First-principles data

- orthorhombic Ra2GeO4 [Pbam]: DFT-r2SCAN cell volume per atom 18.2 Å³ per atom
- trigonal Co2Pt5Cu2 [P-3m1]: DFT-r2SCAN heat of formation -0.11 eV/atom
- Y2Ru2Sn [Immm], (101) surface: DFT-r2SCAN E_vac − EF 3.50 eV
- Tl2WO4 [C2221]: r²SCAN+rVV10 E_compound − E_competing phases 14 meV/atom
- tetragonal hafnium germanate (HfGeO4) [I41/amd]: DFT-r2SCAN hydrogenic donor binding energy 50.7 meV, donor Bohr radius 10.6 Å, static permittivity εs in the screened Coulomb potential of a point charge 13.3
- rhombohedral Ta3Au2C2 [R-3m]: r²SCAN, quasi-harmonic to first order αV/3 at room temperature (r2SCAN) 7.5 ×10⁻⁶ K⁻¹, mode-averaged Grüneisen parameter at room temperature calculated with the r²SCAN functional 1.97, (∂P/∂T)_V at room temperature (r2SCAN) 4.84 MPa/K, axial thermal expansivity along a at room temperature from r²SCAN 2.3 ×10⁻⁶ K⁻¹, αb (300 K, r2SCAN) 2.3 ×10⁻⁶ K⁻¹, c-axis CTE at room temperature (r2SCAN) 17.9 ×10⁻⁶ K⁻¹
- orthorhombic LaScO3 [Pnma]: DFT-PBEsol magnetization M 0.00 μB/atom
- triclinic LiNd3CuTi(SO4)4(TeO3)4 [P1]: r²SCAN+U (remark: 4f moments left out; the magnetic order is undecided) magnetization M 0.02 μB/atom
- triclinic Ca4Pb4Mg4W3TeO24 [P1]: r²SCAN+rVV10 theoretical density 7.38 g/cm^3, E_compound − E_competing phases 19 meV/atom, atomisation energy per atom 5.59 eV/atom
- tetragonal Ag2BeSiTe4 [I-4]: DFT-r2SCAN cell volume per atom 28.1 Å³ per atom
- monoclinic AlWO4 [C2/m]: DFT-r2SCAN modulus of rigidity (G) 154 GPa, modulus of elasticity 387 GPa
- cubic ZnBe3Se4 [P-43m]: DFT-HSE06 calculated minimum direct energy gap 3.56 eV, calculated band gap in the presence of spin-orbit coupling 3.41 eV, theoretical density 4.58 g/cm^3, E_compound − E_competing phases 31 meV/atom
- triclinic Li3Cu(SO4)2·2H2O [P1]: DFT-r2SCAN cell volume per atom 10.3 Å³ per atom
- tetragonal Ru2ZrGa [P4/mmm]: DFT-r2SCAN cell volume per atom 15.3 Å³ per atom
- orthorhombic Sr3PtBi2 [Pnma]: r²SCAN+rVV10 magnetization M 0.00 μB/atom
- (101) tetragonal Fe4Pd4B surface [I4/mmm]: DFT-r2SCAN surface energy 1.56 J/m²
- monoclinic silver antimony disulfide [C2/c], palladium-on-silver substitution: the study of a defect (r²SCAN+rVV10, against HSE06's band edges) defect formation enthalpy at mid-gap EF under the growth conditions most favourable to the defect 1.06 eV
- monoclinic Na3Pr2YO6 [C2/m]: r²SCAN+rVV10 conduction-band density of states effective mass 1.82 m0, valence-band DOS effective mass 10.77 m0, minimum energy separation to the next conduction band for states near the CBM 0.43 eV, minimum directional electron effective mass 0.84 m0, m*e along the heaviest axis 1.18 m0, splitting between the spin-up and spin-down conduction band minima 0.00 eV
- CsNbSe2 [P63/mmc]: DD-r²SCANH with spin-orbit coupling DD-r²SCANH direct–fundamental gap difference Eg,dir − Eg 0.41 eV
- BaAl2O4 [P-31m]: r²SCAN, harmonic lowest zone-center optical phonon frequency from r2SCAN (imaginary modes shown as negative) 73 cm⁻¹, r2SCAN wavenumber of the highest optical mode at Γ excluding the non-analytical term 949 cm⁻¹, ω_min at cell-doubling q-points (r2SCAN, negative if imaginary) 46 cm⁻¹, frequency of the most unstable phonon mode from r2SCAN (negative, or 0 if all modes are stable) 0 cm⁻¹, r²SCAN maximum phonon frequency ω_max 1004 cm⁻¹, mean vibrational frequency from the r²SCAN functional 415 cm⁻¹
- orthorhombic LiMoO2 [Cmc21]: r²SCAN+U bulk modulus B0 108 GPa
- rhombohedral SrHf(BO3)2 [R-3]: r²SCAN+rVV10 heat of formation -3.24 eV/atom
- orthorhombic CaCdBe(SO4)F4 [Amm2]: a hybrid's calculation of manganese's light (HSE06 ΔSCF on r²SCAN+U's structure, scaled to measurement) luminescence energy of divalent manganese 2.51 eV
- RuSiAsP [Pmc21]: DFT-PBEsol calculated energy gap 0.00 eV
- (100) tetragonal Ba4As2Te surface [I-42d]: DFT-r2SCAN adsorption energy of intact NH3 (r²SCAN) -0.74 eV
- (100) orthorhombic ScCo2RuB2 surface [Cmmm]: DFT-r2SCAN E_vac − EF 4.35 eV
- (011) orthorhombic TaPt3 surface [Pmmn]: DFT-r2SCAN E_vac − EF 5.04 eV
- cubic Ti6PdAu [F4132]: DFT-r2SCAN cell volume per atom 16.3 Å³ per atom
- TaZn2P3 [Cmc21]: DFT-HSE06 calculated minimum direct energy gap 0.90 eV
- trigonal SrMgBiI [P-3m1]: r²SCAN+rVV10 heat of formation -1.19 eV/atom
- tetragonal W8Al [I4/mmm]: DFT-r2SCAN theoretical density 17.53 g/cm^3, E_compound − E_competing phases 62 meV/atom, atomisation energy per atom 7.46 eV/atom, total DOS at the Fermi energy 0.54 per eV per atom
- AlTa2N3 [P63/mmc]: DFT-r2SCAN bulk modulus B0 334 GPa